DFT results

When tetragonal AuCu2Y3 in No. 123 is calculated with PET-OMat-S (machine-learned potential), the formation energy per atom is -0.46 eV/atom.
We ran GGA-PBEsol on monoclinic Ru2V3 in No. 12 and found that its average volume per atom is 13.0 Å^3/atom.
When orthorhombic NiLi2Sr in No. 63 is calculated with SOGGA, the D(E) averaged from about 0.2 eV below to about 0.2 eV above E_F is 0.430 states/eV per atom.
When orthorhombic Pt2Nb3Hf3 in No. 25 (-4.5% uniaxial strain along [010]) is calculated with HSE, the average volume per atom is 17.7 Å^3/atom.
We ran r²SCAN+D3(BJ) on hexagonal PtSrO3 in No. 182 (on the lattice of CaPtO3) and found that its computed bandgap is 2.57 eV.
We ran GGA-PBEsol on rhombohedral lithium bismuthate in No. 161 and found that its average volume per atom is 11.6 Å^3/atom.
We ran MACE-MPA-0 (machine-learned potential) on monoclinic Sr2CPNIBr in No. 6 and found that its wavenumber of the lowest-lying optical phonon at the Brillouin zone centre (negative if imaginary) is 36.76 1/cm.
We ran r²SCAN on tetragonal NbHfPbSrO6 in No. 129 and found that its D(E) averaged from about 0.4 eV below to about 0.4 eV above E_F is 0.356 states/eV per atom.
We ran r²SCAN on hexagonal Al3PtTi2 in No. 194 and found that its formation energy per atom is -0.78 eV/atom.
When tetragonal MoCo6Nb in No. 123 is calculated with SevenNet-l3i5 (machine-learned potential), the G_H is 59.66 GPa, the isotropic Young's modulus in the Voigt–Reuss–Hill (VRH) scheme is 163.6 GPa, the elastic stiffness coefficient c11 is 255.5 GPa, the elastic stiffness coefficient c12 is 211.0 GPa, the elastic stiffness coefficient c13 is 175.9 GPa and the elastic stiffness coefficient c33 is 268.2 GPa.
When rhombohedral AlErB2O6 in No. 148 is calculated with PBEsol+SOC, the largest single-site spin moment (m_max) is 2.717 Bohr magnetons and the largest orbital moment magnitude on any atom is 3.121 Bohr magnetons.
We ran BLYP on tetragonal MnYbSb2 in No. 129 (spins parallel) (remark: 4f moments left out) and found that its D(E) averaged from about 0.4 eV below to about 0.4 eV above E_F is 0.639 states/eV per atom, its DOS spin polarization near E_F is -28.15 % and its largest single-site spin moment (m_max) is 3.565 Bohr magnetons. Measurements on MnYbSb2 (orthorhombic Pnma) find an ordered moment of 3.17 μB (single crystal, for Mn, single-crystal neutron diffraction).